Computed values

crystal; space group; system; functional; remark; result; experimental value
VBO4; I-4; -; r²SCAN; -; bulk modulus B 20 GPa; -
tetragonal MgBeSe2; I-42d; -; a hybrid's calculation of manganese's light (HSE06 ΔSCF on r²SCAN+U's structure, scaled to measurement); -; luminescence energy of divalent manganese 2.13 eV; -
orthorhombic KC2Sb; Immm; dilute O dopant; r²SCAN; -; "E_sol(O_C) 2.90 eV; solution energy of O on the C site at saturation 5.98 eV; misfit volume of substitutional oxygen on the carbon sublattice -0.3 Å^3"; -
1T-NbS2; P-3m1; (0001) facet; r²SCAN+D4; -; surface formation energy 0.17 J m⁻²; -
monoclinic CuScI4; C2/m; -; r²SCAN+D4; -; magnetic moment per atom 0.00 μB/atom; -
monoclinic Zn7HfTaO4N5; Cc; (0 1 0) facet; r²SCAN; on (010), C next to Hf, H to O; adsorption energy ΔE_ads of CH4 dissociated into neighboring fragments, calculated with r2SCAN -0.50 eV; -
Pt2Br3F5; P21; (100) surface, atoms: as cut; band alignment in G0W0 (on r²SCAN's bands); -; "G₀W₀ ionisation potential (IP) 9.41 eV; electron affinity χ at the G_0W_0 level 6.60 eV"; -
orthorhombic Ba2ZnS3; Pnma; -; r²SCAN; -; volume per atom 26.9 Å³ per atom; volume 26.74 Å³/atom (diffraction)
rhombohedral TiBe3; R-3m; (10-14) facet; r²SCAN+rVV10; -; surface formation energy 2.90 J m⁻²; -
rhombohedral Fe8Ga; R-3; -; r²SCAN; -; volume per atom 11.9 Å³ per atom; -
YAu3; Cmcm; (010) surface; r²SCAN; -; surface formation energy 1.04 J m⁻²; -
monoclinic Ag5Hf2F13; C2/m; -; r²SCAN+rVV10; -; volume per atom 14.2 Å³ per atom; -